Computed values

formula & space group & case & theory & remark & result & experiment \\
\hline
hexagonal CdMoN2 & P63mc & using the ZnMoN2 cell parameters & AM05 & - & DOS within ~0.2 eV of E_F 0.066 states/eV per atom & - \\
trigonal NbV3CN3 & P3m1 & - & DFT (PBEsol) & doubtful: the average over energy may be far from the value at the Fermi level itself, and can even change the other way & DOS within ~0.2 eV of E_F 0.430 states/eV per atom & - \\
tetragonal Ag3BiS4 & I-42m & using the Ag3BiSe4 cell parameters & r2SCAN+SOC & - & DOS within ~0.2 eV of E_F 0.407 states/eV per atom & - \\
Zr2InZn & P4/mmm & - & r2SCAN meta-GGA & - & DOS within ~0.2 eV of E_F 0.862 states/eV per atom; ⟨v_F⟩ 2.799 10⁵ m/s; unscreened plasma energy averaged over polarisation directions 3.695 eV; ab-plane unscreened plasma frequency 4.149 eV; intraband plasma frequency ω_p (E ∥ c) 2.554 eV; ρ_0λ averaged over transport directions 14.27 10⁻¹⁶ Ω m² & - \\
tetragonal HfTiZnGa & I-4m2 & - & MS-B86bl & - & DOS within ~0.2 eV of E_F 0.758 states/eV per atom; ⟨v_F⟩ 3.481 10⁵ m/s & - \\
W2IrCo & I4/mmm & - & DFT (PBEsol) & - & DOS within ~0.2 eV of E_F 0.492 states/eV per atom; ⟨v_F⟩ 6.378 10⁵ m/s; isotropic shear modulus μ (Hill approximation) 164.0 GPa; VRH-averaged elastic modulus E 422.8 GPa; elastic tensor component C11 452.9 GPa; elastic tensor component C12 316.8 GPa & - \\
monoclinic Cu4ZnAl & C2/m & +1.5% biaxial strain in (100), no Poisson relaxation & DFT (PBEsol) & - & DOS within ~0.2 eV of E_F 0.276 states/eV per atom; strain energy per atom 5.248 meV per atom; mean biaxial stress (tension positive) 4.468 GPa & - \\
tetragonal Er2BiS2 & I4/mmm & - & DFT-LDA & - & DOS within ~0.2 eV of E_F 6.205 states/eV per atom; spin polarization P close to the Fermi level -84.33 %; maximum local spin moment 2.518 μ_B & - \\
rhombohedral ordered InP0.25Sb0.75 & R3m & under biaxial strain of -1.5% in the (0001) plane & r2SCAN meta-GGA & - & DOS within ~0.2 eV of E_F 0.035 states/eV per atom; strain energy per atom 4.649 meV per atom; mean biaxial stress (tension positive) -1.550 GPa & - \\
cubic FePdRhGe & F-43m & - & PBEsol+SOC & - & DOS within ~0.2 eV of E_F 1.025 states/eV per atom; maximum local spin moment 2.911 μ_B; largest absolute orbital contribution to an atom's magnetic moment 0.073 μ_B & - \\
rhombohedral niobium disulfide & R-3m & -1.5% biaxial strain in (0001), no Poisson relaxation & GFN1-xTB (tight binding) & - & DOS within ~0.2 eV of E_F 1.035 states/eV per atom; ⟨v_F⟩ 2.140 10⁵ m/s; strain energy per atom 2.085 meV per atom; mean biaxial stress (tension positive) -1.718 GPa & - \\
tetragonal Ag3AuAl4 & P4/mmm & - & HISS+SOC & - & DOS within ~0.2 eV of E_F 0.206 states/eV per atom & - \\
Sr2Fe2OS2H2 & I4/mmm & - & PBEsol+SOC & - & DOS within ~0.2 eV of E_F 0.479 states/eV per atom; maximum local spin moment 3.355 μ_B; largest absolute orbital contribution to an atom's magnetic moment 0.053 μ_B & - \\
CdCo2P2 & I4/mmm & +0.75% biaxial strain in the (100) plane & r2SCAN+SOC & - & DOS within ~0.2 eV of E_F 0.606 states/eV per atom; strain energy per atom 1.139 meV per atom; mean biaxial stress (tension positive) 1.903 GPa & - \\
hexagonal vanadium diselenide & P63/mmc & using the VS2 cell parameters & r2SCAN+rVV10 & - & DOS within ~0.2 eV of E_F 0.168 states/eV per atom; spin polarization P close to the Fermi level -12.33 %; maximum local spin moment 0.975 μ_B & - \\
tetragonal Mg2ScPb & P4/mmm & using the Mg2ScSn cell parameters & rVV10 & - & DOS within ~0.2 eV of E_F 0.403 states/eV per atom; ⟨v_F⟩ 6.104 10⁵ m/s & - \\
hexagonal Ni2SnSb & P-6m2 & +2.4% biaxial strain in (0001), no Poisson relaxation & HSE06 hybrid DFT & - & DOS within ~0.2 eV of E_F 0.388 states/eV per atom; ⟨v_F⟩ 8.442 10⁵ m/s & - \\
rhombohedral Sc3Pb2 & R-3m & - & DFT (PBEsol) & - & DOS within ~0.2 eV of E_F 1.280 states/eV per atom; isotropic shear modulus μ (Hill approximation) 26.16 GPa; VRH-averaged elastic modulus E 67.72 GPa; elastic tensor component C11 84.17 GPa; elastic tensor component C12 41.73 GPa; elastic tensor component C13 37.39 GPa & - \\
TiZr2 & I4/mmm & - & DFT (PBEsol) & doubtful: it relaxed to a cell whose proportions differ from the given one's by over 8% & DOS within ~0.2 eV of E_F 1.647 states/eV per atom; ⟨v_F⟩ 2.898 10⁵ m/s; unscreened plasma energy averaged over polarisation directions 5.146 eV; ab-plane unscreened plasma frequency 5.426 eV; intraband plasma frequency ω_p (E ∥ c) 4.534 eV; ρ_0λ averaged over transport directions 7.021 10⁻¹⁶ Ω m² & - \\
cubic MgAuIn & F-43m & - & DFT (PBEsol) & - & DOS within ~0.2 eV of E_F 0.390 states/eV per atom; ⟨v_F⟩ 10.80 10⁵ m/s; isotropic shear modulus μ (Hill approximation) 21.97 GPa; VRH-averaged elastic modulus E 59.94 GPa; elastic tensor component C11 101.0 GPa; elastic tensor component C12 59.86 GPa & - \\
tetragonal CaCo2Si2 & I4/mmm & - & SG4 & - & DOS within ~0.2 eV of E_F 0.424 states/eV per atom & - \\
hexagonal Mn3Ge & P63/mmc & +0.8% biaxial strain in the (0001) plane & DFT (PBEsol) & - & DOS within ~0.2 eV of E_F 1.273 states/eV per atom; spin polarization P close to the Fermi level 50.68 %; maximum local spin moment 1.482 μ_B; strain energy per atom 1.850 meV per atom; mean biaxial stress (tension positive) 3.413 GPa & unstrained Mn3Ge (hexagonal, breathing kagome, P63/mmc): ordered moment 2.2 μB (for Mn, 10 K, polarized neutron diffraction) \\
tetragonal Pt2AgGa & P4/mmm & - & r2SCAN meta-GGA & - & DOS within ~0.2 eV of E_F 0.219 states/eV per atom; ⟨v_F⟩ 10.97 10⁵ m/s; isotropic shear modulus μ (Hill approximation) 54.76 GPa; VRH-averaged elastic modulus E 148.9 GPa; elastic tensor component C11 275.6 GPa; elastic tensor component C12 114.2 GPa & - \\
orthorhombic IrSi2 & Pnnm & - & r2SCAN+rVV10 & - & DOS within ~0.2 eV of E_F 0.311 states/eV per atom & - \\
Hf3Rh2Cu & P4/mmm & on the lattice of Hf3Co2Cu & LAK & - & DOS within ~0.2 eV of E_F 0.718 states/eV per atom & - \\
tetragonal ScTiAg8 & P4/m & - & optB88-vdW & - & DOS within ~0.2 eV of E_F 0.338 states/eV per atom & - \\
YZn2Ge & P4/mmm & +0.8% biaxial strain in the (001) plane & AM05 & - & DOS within ~0.2 eV of E_F 0.289 states/eV per atom; ⟨v_F⟩ 8.933 10⁵ m/s; strain energy per atom 1.374 meV per atom; mean biaxial stress (tension positive) 1.512 GPa & - \\
orthorhombic ZrVC & Cmmm & using the TiVC cell parameters & r2SCAN meta-GGA & - & DOS within ~0.2 eV of E_F 0.487 states/eV per atom; unscreened plasma energy averaged over polarisation directions 4.097 eV; ρ_0λ averaged over transport directions 12.39 10⁻¹⁶ Ω m² & - \\
cubic ZnRh2 & Fd-3m & - & vdW-DF-cx & - & DOS within ~0.2 eV of E_F 1.122 states/eV per atom & - \\
orthorhombic Mg3Rh2Au & Cmmm & - & HSE06 hybrid DFT & - & DOS within ~0.2 eV of E_F 0.181 states/eV per atom & - \\
HfZrMo2Ge2 & I4mm & - & r2SCAN meta-GGA & - & DOS within ~0.2 eV of E_F 0.492 states/eV per atom & - \\
Sc2GeSe & R-3m & on the lattice of Sc2GeS & r2SCAN meta-GGA & - & DOS within ~0.2 eV of E_F 0.177 states/eV per atom; ⟨v_F⟩ 5.955 10⁵ m/s; unscreened plasma energy averaged over polarisation directions 2.846 eV; ab-plane unscreened plasma frequency 2.960 eV; intraband plasma frequency ω_p (E ∥ c) 2.605 eV; ρ_0λ averaged over transport directions 37.90 10⁻¹⁶ Ω m² & - \\